Computed values

Crystal  Symmetry  Functional  Remark  Maximum zone-center phonon frequency (no LO-TO splitting) [1/cm]  measured
monoclinic In2SSe2  C2/m  r²SCAN+rVV10  without LO-TO splitting  321  -
4H-AlN  -  r2SCAN  without LO-TO splitting  853  AlN (F-43m): highest zone-centre phonon 646 cm⁻¹ (film, infrared spectroscopic ellipsometry)
monoclinic FeK3O3  C2/m  r²SCAN+U  without LO-TO splitting  650  -
Ba2MnTe3  Pnma  r²SCAN+rVV10  without LO-TO splitting  200  -